DFT results

* ordered Mg0.75Zn0.25Te (R-3m, rhombohedral): PBEsol formation energy -0.63 eV per atom
* Sc3GaO6 (R32, rhombohedral), ordered, space group R32, 50% unlike pairs: vdW-DF-cx (remark: doubtful: it includes the strain energy of another functional's geometry) formation energy -3.33 eV per atom
* Ca2ZrSnO6 (Pmm2, orthorhombic): PBE formation energy -2.66 eV per atom
* ZrPtSi (P4_222, tetragonal): LDA (remark: doubtful: it includes the strain energy of another functional's geometry) formation energy -0.57 eV per atom
* ordered BaZr0.5Hf0.5O3 (P4/mmm, tetragonal): SevenNet-l3i5 (machine-learned potential) formation energy -3.31 eV per atom
* Ge4SiC3 (P3m1, trigonal): PET-OMAD-S (machine-learned potential) formation energy 0.37 eV per atom
* Nb2TiVO8 (C2/m, monoclinic): PBE formation energy -2.67 eV per atom
* θ-dinickel silicide (P6_3/mmc, hexagonal): vdW-DF-cx (remark: doubtful: it includes the strain energy of another functional's geometry) formation energy -0.51 eV per atom [observed: Ni2Si (anti-PbCl2 type, low-temperature form, Pnma): formation enthalpy -132 kJ/mol (298 K)]
* ordered Hg0.5Zn0.5S0.75Se0.25 (P3m1, trigonal): PET-OMAD-S (machine-learned potential) formation energy -0.45 eV per atom
* ZrNbTi2Ge2Si6 (C2, monoclinic): r²SCAN formation energy -0.47 eV per atom
* MnNbP2 (P-3m1, trigonal): MACE-MPA-0 (machine-learned potential) formation energy -0.75 eV per atom
* CsTlTiCl6 (P3m1, trigonal): PBE formation energy -1.68 eV per atom
* TaW2MoS8 (P3m1, trigonal): LDA (remark: doubtful: it includes the strain energy of another functional's geometry) formation energy -1.09 eV per atom
* Ti2GaSi (P63/mmc): r²SCAN formation energy -0.33 eV per atom
* stannic oxide (P3_221, trigonal): WC (remark: doubtful: it includes the strain energy of another functional's geometry) formation energy -1.35 eV per atom [observed: SnO2 (tetragonal, P42/mnm): formation enthalpy -1.995 eV/atom (298.15 K)]
* titania (P3_221, trigonal): SevenNet-l3i5+D3(BJ) (machine-learned potential) formation energy -2.93 eV per atom [observed: TiO2 (phase not stated): formation enthalpy -938.7 kJ/mol (298 K)]
* GaAlNSb (P3m1): r2SCAN+rVV10 formation energy 0.01 eV per atom
* ordered Mg0.5Zn0.5Se (Cmmm, orthorhombic): PBE+D3 formation energy -0.89 eV per atom
* LaLuAl2O6 (I-42m, tetragonal): r²SCAN formation energy -3.56 eV per atom
* RbY2CuS4 (Cmcm, orthorhombic): PBE (remark: doubtful: it includes the strain energy of another functional's geometry) formation energy -1.68 eV per atom
* WGe2SiO8 (C2): PBE (remark: doubtful: it includes the strain energy of another functional's geometry) formation energy -1.76 eV per atom
* BiGa2N3 (P3m1, trigonal): LDA formation energy -0.18 eV per atom
* PTaO4 (Cmmm, orthorhombic): MACE-MPA-0 (machine-learned potential) formation energy -2.02 eV per atom
* HfZrGe2O8 (Pm): PBE formation energy -2.44 eV per atom
* ordered Cd0.8Hg0.2Se (P3m1, trigonal), ordered, space group P3m1, 20% unlike pairs: PBEsol formation energy -0.48 eV per atom
* TiMoCr2C2 (P4mm): PBE (remark: doubtful: it includes the strain energy of another functional's geometry) formation energy -0.33 eV per atom
* Ga4P2AsSb (Cm): WC (remark: doubtful: it includes the strain energy of another functional's geometry) formation energy -0.27 eV per atom
* c-boron nitride: PET-OMAD-S (machine-learned potential) (remark: doubtful: it includes the strain energy of another functional's geometry) formation energy -1.39 eV per atom [observed: formation enthalpy -266.9 kJ/mol, or -1.383 eV/atom (powder, 298.15 K, fluorine bomb calorimetry)]
* CaMgF4 (Cmcm, orthorhombic): PBE formation energy -3.61 eV per atom
* InWO3 (Pm-3m, cubic), initial space group R3c: PBE formation energy -1.62 eV per atom
* tantalum disilicide (Fm-3m, cubic): PW91 (remark: doubtful: it includes the strain energy of another functional's geometry) formation energy 0.44 eV per atom [observed: TaSi2 (hexagonal, P6222): formation enthalpy -119.3 kJ/mol, or -0.4122 eV/atom]
* BiSbS3, atomically thin sheet: PBEsol formation energy -0.28 eV per atom